PBEsol run on ordered Ba0.5Sr0.5Al4 [Cmmm, No. 65] (remark: doubtful) finished: shear modulus (Hill average) = 44.94 GPa, Young's modulus (Hill average) = 105.9 GPa, Poisson's ratio (Hill average) = 0.179, longitudinal speed of sound in a polycrystal = 5.917 km/s, transverse speed of sound in a polycrystal = 3.701 km/s, elastic Debye temperature = 431.1 K
HSE06 run on RuP2 [Pnnm], on the lattice of RuAs2 finished: computed band gap = 1.12 eV; vs measured: unstrained RuP2 (Pnnm): optical gap = 1.0 eV (298 K, approximate, sintered sample, diffuse reflectance)
PET-OMat-S (machine-learned potential) run on Al5NP3As [Cm] finished: energy of formation = -0.62 eV/atom
PBEsol run on Ru2Si (ruthenium silicide) [Pnma, No. 62], lattice parameters set to Co2Si values finished: density of states within about 0.4 eV of the Fermi level = 0.562 states/eV per atom
revPBE run on Mg4TiSiO8 [P3m1, No. 156] (remark: doubtful) finished: mean electron mass = 8.24 m_e
PBEsol run on ZrGe2N4 [R3m, No. 160] finished: volume = 11.3 Å³/atom
LDA run on Cu6SeS5 [Cm] finished: density of states within about 0.4 eV of the Fermi level = 0.342 states/eV per atom
WC run on ordered CuGa0.5In0.5O2 [P-3m1, No. 164] finished: computed smallest direct gap = 0.997 eV
PBE run on BiRuO3 (bismuth ruthenium oxide) [R3c, No. 161], +1.2% strain applied along the [0001] axis finished: density of states within about 0.2 eV of the Fermi level = 0.675 states/eV per atom
PET-OMat-S (machine-learned potential) run on CuMnV2S7 [C2] finished: volume = 20.3 Å³/atom
LDA run on GaAlSb2 [Cm] (remark: doubtful: the gap is so narrow that the bands may be inverted) finished: mean electron mass = 0.07 m_e
PET-OMat-S (machine-learned potential) run on monoclinic NiWO4, biaxial ε_∥ = -1.5%, (001) plane finished: volume = 11.0 Å³/atom; vs measured: unstrained NiWO4 (P2/c): volume = 10.65 Å³/atom (diffraction)
PBEsol run on La-Pt compound LaPt5 [P6/mmm, No. 191], biaxial ε_∥ = -1.5%, (0001) plane finished: energy relative to the unstrained cell = 10.06 meV/atom, mean in-plane stress, positive in tension = -5.846 GPa
PBE run on VRu5Co4 [P4/mmm] (remark: doubtful: it includes the strain energy of another functional's geometry) finished: energy of formation = 0.22 eV/atom
PBE run on Ti3MoSi4 [Pm], +1% uniaxial strain along [010] finished: longest distance from Mo to its first shell of neighbours = 2.698 Å, mean transverse strain = -0.339 %
HSE06@PBE run on Sb2Te3, two-dimensional structure, uniaxial strain of +1.6% parallel to the shortest primitive vector, no Poisson relaxation finished: computed band gap = 0.95 eV